Computed values

neodymium(III) telluride (Pnma), geometry from r2SCAN plus rVV10 nonlocal correlation by TASK (remark: 4f levels left out) → calculated least direct gap 0.60 eV [observed: Nd2Te3 (Th3P4 type, I-43d): band gap = 0.6 eV]
Gd-211 (Gd211) by r²SCAN+D4 (remark: in its own antiferromagnetic order) → net moment 0.00 μB per atom
OsSb2 (Pnnm) by BLYP → energy of formation 0.11 eV per atom [observed: formation enthalpy = -22.2 kJ/mol (powder, high-temperature direct synthesis calorimetry)]
zinc-blende CdTe (F-43m) by AM05 → isotropic shear modulus 14.8 GPa, isotropic Young's modulus 39.3 GPa, isotropic Poisson's ratio 0.329, elastic constant C11 50.6 GPa, elastic constant C12 32.3 GPa, elastic constant C13 32.3 GPa [observed: shear modulus = 13.9 GPa (polycrystal), Young's modulus = 38.1 GPa (literature aggregate value), Poisson's ratio = 0.41 (zincblende), C11 = 53.3 GPa (zinc blende), C12 = 36.8 GPa (cubic, single crystal)]
cubic Laves phase LuIr₂ by LDA → volume 16.7 Å³ per atom [observed: volume = 17.25 Å³/atom (diffraction)]
CsCl-type TiOs by PBE+D3 → volume 14.4 Å³ per atom [observed: volume = 14.47 Å³/atom (diffraction)]
L12 YPd₃ by HSE → energy of formation -1.02 eV per atom [observed: formation enthalpy = -316 kJ/mol (direct synthesis calorimetry)]
zinc silicate (R3̄) by vdW-DF-cx → lattice constant a 13.984 Å, lattice constant c 9.314 Å [observed: a = 13.94, c = 9.31 Å (willemite)]
bcc Fe (Im-3m) by OFR2 → net moment 2.14 μB per atom [observed: saturation moment per atom = 2.22 μB (ground state)]
tetragonal thallium indium ditelluride (I4/mcm) by optB88-vdW → lattice constant a 8.608 Å, lattice constant c 7.300 Å [observed: a = 8.494 Å]
rock-salt SrO (Fm-3m) by PET-OMat (a learned potential that was trained on PBE), at its own relaxed structure and not DFT's → energy of formation -2.73 eV per atom [observed: formation enthalpy = -589.1 kJ/mol, or -3.053 eV/atom (298 K)]
cubic ETO by GGA-PBE → energy of formation -3.14 eV per atom
half-Heusler ErPdBi by vdW-DF-cx → elastic constant C33 145 GPa, elastic constant C44 43.7 GPa, elastic constant C66 43.7 GPa
hcp cadmium by MS2 → bulk modulus 59 GPa [observed: bulk modulus = 46.7 GPa (hcp)]
TbScO3 (Pnma) by GGA-PBE → lattice constant a 5.754 Å, lattice constant b 7.993 Å, lattice constant c 5.470 Å [observed: a = 5.729, b = 7.917, c = 5.465 Å (diffraction, on the paper's own axes)]
strontianite (strontium carbonate) by revPBE+D3 → elastic constant C33 97.7 GPa, elastic constant C44 34.4 GPa, elastic constant C66 24.4 GPa